{"compound": "beta-lithium metagallate", "system": "under uniaxial strain of -1.5% in the [010] direction", "method": "DFT (PBEsol)", "unit-cell parameter a [angstrom]": 5.429, "unit-cell parameter b [angstrom]": 6.274, "length of lattice vector c [angstrom]": 5.033, "volumetric mass density [g/cm3]": 4.210, "mean nearest-neighbour (NN) spacing [angstrom]": 1.875, "d_min(O–first shell) [angstrom]": 1.849, "lab value": "LiGaO2 (Pna21): a = 5.406, c = 5.013 Å (on the paper's own axes); unstrained LiGaO2 (orthorhombic, Pna21): density = 4.17 g/cm³ (single crystal)"}
{"compound": "iron(III) oxyfluoride (FeOF)", "space_group": "Pmn2_1", "system": "-2.4% (001) biaxial strain", "method": "DFT (r2SCAN)", "unit-cell parameter a [angstrom]": 2.941, "unit-cell parameter b [angstrom]": 4.520, "length of lattice vector c [angstrom]": 4.816, "volumetric mass density [g/cm3]": 4.713, "mean nearest-neighbour (NN) spacing [angstrom]": 1.922, "d_min(O–first shell) [angstrom]": 1.847, "lab value": "unstrained FeOF (rutile, P42/mnm): density = 4.56 g/cm³ (X-ray density, X-ray cell)"}
{"compound": "NaCl-type yttrium monoselenide", "method": "DFT (PBEsol)", "unit-cell parameter a [angstrom]": 5.691, "volumetric mass density [g/cm3]": 6.049, "mean nearest-neighbour (NN) spacing [angstrom]": 2.846, "lab value": "a = 5.703 Å (diffraction)"}
{"compound": "YCoGa5", "space_group": "P4/mmm", "method": "DFT (PBE)", "unit-cell parameter a [angstrom]": 4.230, "length of lattice vector c [angstrom]": 6.835, "volumetric mass density [g/cm3]": 6.740, "mean nearest-neighbour (NN) spacing [angstrom]": 2.624, "lab value": "a = 4.218, c = 6.805 Å (HoCoGa5 type)"}
{"compound": "rutile germanium(IV) oxide", "space_group": "P4_2/mnm", "system": "under uniaxial strain of -3% in the [001] direction", "method": "DFT (PBE)", "unit-cell parameter a [angstrom]": 4.519, "length of lattice vector c [angstrom]": 2.807, "volumetric mass density [g/cm3]": 6.061, "mean nearest-neighbour (NN) spacing [angstrom]": 1.865, "d_min(Ge–first shell) [angstrom]": 1.865, "distance from Ge to its farthest first-shell neighbor [angstrom]": 1.967, "lab value": "unstrained GeO2 (P42/mnm): a = 4.396 Å (298 K, X-ray powder diffraction); unstrained GeO2 (rutile, P42/mnm): density = 6.286 g/cm³ (293 K, X-ray)"}
{"compound": "Fe14CoNi", "space_group": "Cmmm", "system": "-1.5% (001) biaxial strain", "method": "DFT (PBE)", "unit-cell parameter a [angstrom]": 5.603, "unit-cell parameter b [angstrom]": 7.935, "length of lattice vector c [angstrom]": 8.144, "volumetric mass density [g/cm3]": 8.250, "mean nearest-neighbour (NN) spacing [angstrom]": 2.428, "d_min(Co–first shell) [angstrom]": 2.428}
{"compound": "MgCuCrO4", "space_group": "Pnma", "method": "PBE+U", "unit-cell parameter a [angstrom]": 9.609, "unit-cell parameter b [angstrom]": 6.344, "length of lattice vector c [angstrom]": 5.081}
{"compound": "Cr2VWMn4", "space_group": "R-3m", "system": "+2.25% (0001) biaxial strain", "method": "DFT (PBEsol)", "unit-cell parameter a [angstrom]": 4.111, "length of lattice vector c [angstrom]": 19.34, "volumetric mass density [g/cm3]": 9.829, "mean nearest-neighbour (NN) spacing [angstrom]": 2.369, "d_min(V–first shell) [angstrom]": 2.385, "distance from V to its farthest first-shell neighbor [angstrom]": 2.493}
{"compound": "TaNbSi2", "space_group": "R-3m", "system": "under 5 GPa", "method": "DFT (PBEsol)", "unit-cell parameter a [angstrom]": 3.574, "length of lattice vector c [angstrom]": 17.49, "volumetric mass density [g/cm3]": 8.498, "mean nearest-neighbour (NN) spacing [angstrom]": 2.526, "d_min(Si–first shell) [angstrom]": 2.526, "distance from Si to its farthest first-shell neighbor [angstrom]": 2.526}
{"compound": "HfZr4C2N3", "space_group": "R-3m", "system": "under uniaxial strain of +2.4% in the [0001] direction", "method": "DFT (PBE)", "unit-cell parameter a [angstrom]": 3.260, "length of lattice vector c [angstrom]": 41.08, "volumetric mass density [g/cm3]": 8.027, "mean nearest-neighbour (NN) spacing [angstrom]": 2.303, "d_min(C–first shell) [angstrom]": 2.312, "distance from C to its farthest first-shell neighbor [angstrom]": 2.314}
{"compound": "Ti2HfMoC4", "space_group": "P2/m", "method": "DFT (PBE)", "unit-cell parameter a [angstrom]": 5.398, "unit-cell parameter b [angstrom]": 3.122, "length of lattice vector c [angstrom]": 5.416, "volumetric mass density [g/cm3]": 8.060, "mean nearest-neighbour (NN) spacing [angstrom]": 2.185, "lattice parameter β (conventional cell) [degrees]": 109.2}
{"compound": "scheelite-type sodium lanthanum double tungstate", "space_group": "I-4", "method": "DFT (PBE)", "unit-cell parameter a [angstrom]": 5.419, "length of lattice vector c [angstrom]": 11.74, "volumetric mass density [g/cm3]": 6.334, "mean nearest-neighbour (NN) spacing [angstrom]": 1.927, "d_min(Na–first shell) [angstrom]": 2.557, "distance from Na to its farthest first-shell neighbor [angstrom]": 2.622}
{"compound": "Ga2TeS", "space_group": "Fmmm", "system": "under 4 GPa", "method": "DFT (PBEsol)", "unit-cell parameter a [angstrom]": 6.334, "unit-cell parameter b [angstrom]": 10.25, "length of lattice vector c [angstrom]": 10.45, "volumetric mass density [g/cm3]": 5.854, "mean nearest-neighbour (NN) spacing [angstrom]": 2.588}
{"compound": "FeCoPtNi5", "space_group": "P4/mmm", "system": "under uniaxial strain of -1.2% in the [110] direction", "method": "DFT (PBE)", "unit-cell parameter a [angstrom]": 3.580, "length of lattice vector c [angstrom]": 7.248, "volumetric mass density [g/cm3]": 10.78, "mean nearest-neighbour (NN) spacing [angstrom]": 2.505, "d_min(Ni–first shell) [angstrom]": 2.501, "distance from Ni to its farthest first-shell neighbor [angstrom]": 2.594}
{"compound": "NiCu", "space_group": "Cmmm", "system": "under 3 GPa", "method": "DFT (PBE)", "unit-cell parameter a [angstrom]": 2.603, "unit-cell parameter b [angstrom]": 4.136, "length of lattice vector c [angstrom]": 4.152, "volumetric mass density [g/cm3]": 9.082, "mean nearest-neighbour (NN) spacing [angstrom]": 2.444, "d_min(Ni–first shell) [angstrom]": 2.444}
{"compound": "HgAl2Te4", "space_group": "I-4", "system": "at 2 GPa", "method": "DFT (PBEsol)", "unit-cell parameter a [angstrom]": 5.995, "length of lattice vector c [angstrom]": 11.63, "volumetric mass density [g/cm3]": 6.080, "mean nearest-neighbour (NN) spacing [angstrom]": 2.635, "d_min(Te–first shell) [angstrom]": 2.607, "distance from Te to its farthest first-shell neighbor [angstrom]": 2.786, "lab value": "HgAl2Te4 (I-4) at ambient pressure: a = 6, c = 12.1 Å; HgAl2Te4 (defect chalcopyrite (uncertain), I-4) at ambient pressure: density = 5.81 g/cm³"}
{"compound": "Hf2Zr2CN3", "space_group": "R-3m", "system": "-1.5% biaxial strain in the (0001) plane", "method": "DFT (PBE)", "unit-cell parameter a [angstrom]": 3.202, "length of lattice vector c [angstrom]": 32.23, "volumetric mass density [g/cm3]": 10.33, "mean nearest-neighbour (NN) spacing [angstrom]": 2.259, "d_min(C–first shell) [angstrom]": 2.279, "distance from C to its farthest first-shell neighbor [angstrom]": 2.279}
{"compound": "SiGe", "space_group": "R-3m", "method": "DFT (PBE)", "unit-cell parameter a [angstrom]": 3.967, "length of lattice vector c [angstrom]": 19.45, "volumetric mass density [g/cm3]": 3.785, "mean nearest-neighbour (NN) spacing [angstrom]": 2.420, "d_min(Ge–first shell) [angstrom]": 2.431, "distance from Ge to its farthest first-shell neighbor [angstrom]": 2.452}
{"compound": "trigonal Te", "space_group": "P3221", "system": "-1.5% biaxial strain in the (0001) plane", "method": "PBE+D3(BJ)", "unit-cell parameter a [angstrom]": 4.245, "length of lattice vector c [angstrom]": 6.044, "volumetric mass density [g/cm3]": 6.739, "mean nearest-neighbour (NN) spacing [angstrom]": 2.923, "d_min(Te–first shell) [angstrom]": 2.923, "distance from Te to its farthest first-shell neighbor [angstrom]": 2.923, "lab value": "unstrained Te (hexagonal, P3121): a = 4.45, c = 5.9 Å; unstrained Te (hexagonal-rhombohedral, metallic, P3121): density = 6.24 g/cm³"}
{"compound": "GaAlSb2", "space_group": "Cm", "system": "+2.4% biaxial strain in the (001) plane", "method": "DFT (LDA)", "unit-cell parameter a [angstrom]": 16.38, "unit-cell parameter b [angstrom]": 4.404, "length of lattice vector c [angstrom]": 10.08, "volumetric mass density [g/cm3]": 4.856, "mean nearest-neighbour (NN) spacing [angstrom]": 2.646, "d_min(Sb–first shell) [angstrom]": 2.626}
{"compound": "FeB-type titanium monoboride", "method": "DFT (PBEsol)", "unit-cell parameter a [angstrom]": 6.063, "unit-cell parameter b [angstrom]": 3.033, "length of lattice vector c [angstrom]": 4.528, "volumetric mass density [g/cm3]": 4.680, "mean nearest-neighbour (NN) spacing [angstrom]": 2.070, "lab value": "a = 6.14, c = 4.57 Å (polycrystal, Debye-Scherrer X-ray powder diffraction, on the paper's own axes), density = 4.57 g/cm³"}
{"compound": "diamond (carbon)", "system": "+0.5% (111) biaxial strain", "method": "DFT (PBEsol)", "unit-cell parameter a [angstrom]": 3.568, "volumetric mass density [g/cm3]": 3.513, "mean nearest-neighbour (NN) spacing [angstrom]": 1.540, "d_min(C–first shell) [angstrom]": 1.540, "distance from C to its farthest first-shell neighbor [angstrom]": 1.547, "lattice strain Δd/d_0 of the (111) planes [%]": -0.054, "lab value": "unstrained C (diamond, Fd-3m): a = 3.57 Å (experimental reference value), density = 3.51 g/cm³ (type IIa)"}
{"compound": "SrCoB3O7", "space_group": "Cmme", "method": "PBE+U", "unit-cell parameter a [angstrom]": 8.184, "unit-cell parameter b [angstrom]": 11.91, "length of lattice vector c [angstrom]": 4.619}
{"compound": "VRhAl", "space_group": "P-62m", "method": "DFT (PBE)", "unit-cell parameter a [angstrom]": 7.259, "length of lattice vector c [angstrom]": 2.783}
{"compound": "MgZnO2", "space_group": "R-3m", "system": "-3% (0001) biaxial strain", "method": "DFT (PBEsol)", "unit-cell parameter a [angstrom]": 2.917, "length of lattice vector c [angstrom]": 14.90, "volumetric mass density [g/cm3]": 5.523, "mean nearest-neighbour (NN) spacing [angstrom]": 2.080, "d_min(Zn–first shell) [angstrom]": 2.117, "distance from Zn to its farthest first-shell neighbor [angstrom]": 2.117}
{"compound": "InGa3P3As", "space_group": "Cm", "system": "-3% biaxial strain in the (001) plane", "method": "DFT (PBEsol)", "unit-cell parameter a [angstrom]": 12.71, "unit-cell parameter b [angstrom]": 3.837, "length of lattice vector c [angstrom]": 7.013, "volumetric mass density [g/cm3]": 4.829, "mean nearest-neighbour (NN) spacing [angstrom]": 2.352, "d_min(Ga–first shell) [angstrom]": 2.309}
{"compound": "MgZnTe2", "space_group": "P-4m2", "method": "DFT (PBE)", "unit-cell parameter a [angstrom]": 4.475, "length of lattice vector c [angstrom]": 6.390, "volumetric mass density [g/cm3]": 4.475, "mean nearest-neighbour (NN) spacing [angstrom]": 2.724}
{"compound": "CuZnSn2O6", "space_group": "R3", "system": "under 8 GPa", "method": "DFT (PBE)", "unit-cell parameter a [angstrom]": 5.300, "length of lattice vector c [angstrom]": 13.86, "volumetric mass density [g/cm3]": 6.830, "mean nearest-neighbour (NN) spacing [angstrom]": 2.029, "d_min(Sn–first shell) [angstrom]": 2.038, "distance from Sn to its farthest first-shell neighbor [angstrom]": 2.142}
{"compound": "Sn3S2Se", "space_group": "C2/m", "method": "rev-vdW-DF2", "unit-cell parameter a [angstrom]": 11.63, "unit-cell parameter b [angstrom]": 4.141, "length of lattice vector c [angstrom]": 12.49, "volumetric mass density [g/cm3]": 5.513, "mean nearest-neighbour (NN) spacing [angstrom]": 2.652, "lattice parameter β (conventional cell) [degrees]": 90.09}
{"compound": "zinc-blende gallium mononitride", "method": "DFT (PBE)", "unit-cell parameter a [angstrom]": 4.549, "volumetric mass density [g/cm3]": 5.910, "mean nearest-neighbour (NN) spacing [angstrom]": 1.970, "d_min(N–first shell) [angstrom]": 1.970, "distance from N to its farthest first-shell neighbor [angstrom]": 1.970, "lab value": "a = 4.5 Å (zincblende, 298 K), density = 6.095 g/cm³ (zincblende)"}
{"compound": "Hf3Zr3Al2N2", "space_group": "Amm2", "system": "+2.4% biaxial strain in the (100) plane", "method": "DFT (PBEsol)", "unit-cell parameter a [angstrom]": 8.736, "unit-cell parameter b [angstrom]": 3.390, "length of lattice vector c [angstrom]": 11.64, "volumetric mass density [g/cm3]": 8.584, "mean nearest-neighbour (NN) spacing [angstrom]": 2.378, "d_min(N–first shell) [angstrom]": 2.232}
{"compound": "TiMoS2Se2", "space_group": "P3m1", "method": "rVV10", "unit-cell parameter a [angstrom]": 3.363, "length of lattice vector c [angstrom]": 12.57, "volumetric mass density [g/cm3]": 4.935, "mean nearest-neighbour (NN) spacing [angstrom]": 2.489, "d_min(S–first shell) [angstrom]": 2.419, "distance from S to its farthest first-shell neighbor [angstrom]": 2.459}